Computed values

## hexagonal gallium(II) telluride (P63/mmc)
r2SCAN+D3(BJ) results
atomic volume: 30.4 Å3/atom
lab value: GaTe (C2/m): volume = 29.94 Å³/atom (diffraction)

## Au3Cu (Pm-3m), (111) plane strained biaxially by -2%
PET-MAD-S 1.6 (machine-learned potential) results
E(ε) − E(0): 7.648 meV per atom
direction-averaged in-plane stress σ_ip (positive for tension): -4.040 GPa

## TiIrCu4 (F-43m)
r²SCAN results
atomic volume: 12.4 Å3/atom

## ordered ZnS0.5Se0.5 (P3m1)
GGA-PBEsol results
electron band mass: 0.14 m0

## Cu3SbTe4 (I-42m)
HSE results
remark: doubtful: it includes the strain energy of another functional's geometry
formation enthalpy: -0.16 eV atom⁻¹

## CuBiOTe (P4/nmm)
r²SCAN results
formation enthalpy: -0.62 eV atom⁻¹

## BiAs2Te3 (P-3m1), +3.6% shear strain between [1-100] and [0001]
PET-MAD-S 1.6+D3(BJ) (machine-learned potential) results
E(ε) − E(0): 3.038 meV per atom
shear component of the stress tensor: 0.931 GPa

## ordered Cd0.8Zn0.2S0.8Se0.2 (R3m)
GGA-PBEsol results
electron band mass: 0.11 m0

## C4H3OsO4P (Cc)
rVV10 results
compression modulus: 12 GPa

## In2Al5GaTe4S4 (Cm), +1.2% biaxial strain in the (100) plane
rVV10 results
remark: doubtful: the gap is so narrow that the bands may be crossed or inverted
theoretical E_g: 0.03 eV

## SrEu4Mg (P4/mmm)
GGA-PBEsol results
density ρ: 5.308 g cm⁻³
⟨d_NN⟩: 3.585 Å
unit cell dimension a: 3.914 Å
c: 14.70 Å
average of the 13 shortest interatomic distances from the Eu site: 3.808 Å

## Ca3ZrTi2O9 (P-3m1)
GGA-PBEsol results
directionally averaged hole effective mass (harmonic mean): 1.300 m0

## KLaZrSnO6 (I-4), (110) plane strained biaxially by +2%
HSE06@PBE results
theoretical E_g: 5.57 eV

## ordered Mg0.25Zn0.75S0.75Te0.25 (P3m1)
HSE results
electron band mass: 0.21 m0

## Fe2RuAl3 (P4/mmm)
PBEsol+DMFT results
largest lasting magnetic moment of any d shell in the paramagnetic regime: 1.065 μB
largest instantaneous d-electron local moment: 1.930 μB
quasiparticle mass renormalisation: 2.414

## In5AlP4As2 (P3m1)
HSE results
theoretical E_g: 1.04 eV

## SrBiF5 (Immm)
PET-MAD-S 1.6 (machine-learned potential) results
lowest q = 0 optical phonon frequency ν_opt (minus sign if imaginary): -117.1 cm⁻¹

## ZnSnAsP (I212121), +3.6% uniaxial strain along [100]
GLLB-SC results
electron band mass: 0.04 m0

## InMgTiCl6 (P312)
GGA-PBEsol results
density ρ: 2.806 g cm⁻³
⟨d_NN⟩: 2.493 Å
unit cell dimension a: 6.378 Å
average of the 6 shortest interatomic distances from the Mg site: 2.488 Å

## Sr8TiRuO12 (R-3)
r²SCAN results
formation enthalpy: -2.91 eV atom⁻¹

## ordered Cd0.5Zn0.5Se0.5Te0.5 (Cc)
Stillinger-Weber (force field) results
atomic volume: 28.0 Å3/atom

## Na2Se5 (C2/m), +0.75% shear strain between [001] and [010]
GW (G₀W₀@HSE06) results
theoretical minimum direct energy gap: 1.939 eV
median optical transition energy: 3.811 eV

## Mg5CrNi2O8 (P4/mmm)
r²SCAN results
theoretical E_g: 0.00 eV

## Nb5Cr2 (R-3m), in the Nb5Mo2 lattice
GGA-PBEsol results
density of states N(E) averaged over approximately E_F ± 0.2 eV: 1.197 states/eV per atom

## Ti4AlCN2 (P-6m2)
GGA-PBEsol results
atomic volume: 11.3 Å3/atom

## Au2Ag2Ga (Cmcm)
SevenNet-l3i5 (machine-learned potential) results
formation enthalpy: -0.07 eV atom⁻¹

## ordered In0.5Al0.5P0.25As0.75 (Cmm2), (001) plane strained biaxially by +3%
GGA-PBEsol results
theoretical minimum direct energy gap: 0.741 eV

## YSb2O4Cl (P4/mmm)
HSE results
theoretical E_g: 1.63 eV

## BeMgGe2P4 (I-4)
PET-OMAD-S (machine-learned potential) results
compression modulus: 77 GPa

## Pb3ZnTe4 (R-3m)
GFN1-xTB (tight binding) results
compression modulus: 78 GPa

## Li8Cu (C2/m)
PET-OMat-S (machine-learned potential) results
lowest q = 0 optical phonon frequency ν_opt (minus sign if imaginary): 66.88 cm⁻¹

## Cr2Co3Sn2 (R3m), (0001) plane strained biaxially by -1%
GGA-PBEsol results
out-of-plane strain ε_⊥ for the (0001) orientation: 0.855 %